crystal, space group, case, theory, remark, highest zone-center phonon [cm⁻¹], expt.
KAgO, F-43m, -, MACE-MPA-0 (machine-learned potential), without LO-TO splitting, 221, -
LuAlO3, R32, -, DFT (LDA), without LO-TO splitting, 711, -
NiAs-type NiBi, -, -2% uniaxial strain along [0001], DFT (LDA), without LO-TO splitting, 247, -
Cs2Sn2Cl3Br3, P-4m2, -, DFT (LDA), without LO-TO splitting, 209, -
Al2SeS, Pmn21, +0.5% uniaxial strain along [001], DFT-PBE, without LO-TO splitting, 458, -
CaPbRu2O6, P4/mmm, -, MACE-MPA-0 (machine-learned potential), without LO-TO splitting, 681, -
Ba3ZrNb2O9, P-3m1, -, MACE-MPA-0 (machine-learned potential), without LO-TO splitting, 563, -
GaSb, -, +1.6% uniaxial strain along [001], DFT-PBEsol, without LO-TO splitting, 220, "GaSb (F-43m): highest zone-centre phonon = 226 cm⁻¹ (by Raman scattering, on a bulk sample)"
TlScTe2, R-3m, -, PET-OMat-S (machine-learned potential), without LO-TO splitting, 229, -
CdO, -, "2D sheet, on the lattice of SnO", DFT-PBEsol, without LO-TO splitting, 394, -
tetragonal PdO, P42/mmc, -, DFT-PBEsol, without LO-TO splitting, 602, "highest zone-centre phonon = 651 cm⁻¹ (single crystal, polarized Raman scattering)"
wurtzite GaAs, P63mc, -, DFT (LDA), without LO-TO splitting, 275, "GaAs (P63mc): highest zone-centre phonon = 267 cm⁻¹ (nanostructure, Raman scattering at room temperature)"
CdZnS2, P-4m2, -, DFT-PBE, without LO-TO splitting, 293, -
InW3, Fm-3m, -, PET-MAD-S 1.6 (machine-learned potential), without LO-TO splitting, 195, -
Sr2GaVO6, Fm-3m, -, DFT-PBE, without LO-TO splitting, 768, -
Sr3Ga, Fm-3m, -, DFT (LDA), without LO-TO splitting, 120, -